As3SbSe3Te3, sheet; revPBE (remark: doubtful); ionization potential 5.24 eV
Ba2LaCu2TaO8 in P4/mmm, tetragonal, neutral O-site vacancy (next to 2 Ta), 28-atom cell, from the pure elements; DFT-r2SCAN; formation energy 5.51 eV
ZrBrCl(100) surface in P4/nmm, tetragonal, 11.6 Å film; PET-MAD-S 1.6 (machine-learned potential); surface energy -0.48 J/m²
HfZrO4 in P-42_1m, tetragonal, neutral antisite Hf on the Zr sublattice, 24-atom cell; DFT-PBEsol; mean outward shift of the defect site's first shell of neighbours -0.010 Å; largest shift of a host atom 0.013 Å
Sb4S3Se3 in Pm, monoclinic, neutral S-site vacancy (site 2 of 6), 40-atom cell, from the pure elements; PET-MAD-S 1.6+D3(BJ) (machine-learned potential); formation energy 1.92 eV
Pb3Si2C3, sheet; DFT-PBE; density of states within about 0.4 eV of the Fermi level 0.214 states/eV per atom
PbSbO2Br in I4mm, tetragonal; DFT-PBE; volume 20.5 Å³ per atom
calcite-type AlBO3, Ge at the B position, 1 in 8; HSE06@PBE; calculated widest gap near the Fermi level 4.006 eV; calculated gap between filled and empty levels 1.673 eV; net spin moment of the cell 1 μB; largest spin moment on one atom 0.260 μB
In4Ga2As3Sb3 in C2, monoclinic; rSCAN (remark: doubtful: it includes the strain energy of another functional's geometry); formation energy -0.30 eV per atom
InGaSb2(11-20) surface in P3m1, trigonal, 6.7 Å film; DFT-PBEsol; ionization potential 4.94 eV
HfZrTiN3 in Imm2, orthorhombic, C at the N position (site 1 of 3), 6.67% C; AM05; density of states within about 0.4 eV of the Fermi level 0.367 states/eV per atom
ZrTiO4 in Pmma, orthorhombic; DFT-PBE; formation energy -3.28 eV per atom [experiment: ZrTiO4 (alloy, Pbcn): formation enthalpy = -2024 kJ/mol (298.15 K, oxide-melt solution calorimetry)]
GaAl2PAs2 in Imm2, (010) surface, 12.0 Å film; DFT-PBE; surface energy 0.73 J/m²
Ga2AlPSb2 in P3m1; PET-OMAD-S (machine-learned potential); elastic constant C44 25.87 GPa
WRuN in P4/nmm, tetragonal; PET-OMAD-S (machine-learned potential); shear modulus (Hill average) 132.8 GPa; Young's modulus (Hill average) 350.7 GPa; elastic constant C11 644.0 GPa; elastic constant C12 216.5 GPa; elastic constant C13 189.8 GPa; elastic constant C33 485.4 GPa
Ba2ZrTiO6 in Fm-3m, cubic; DFT-r2SCAN; formation energy -3.51 eV per atom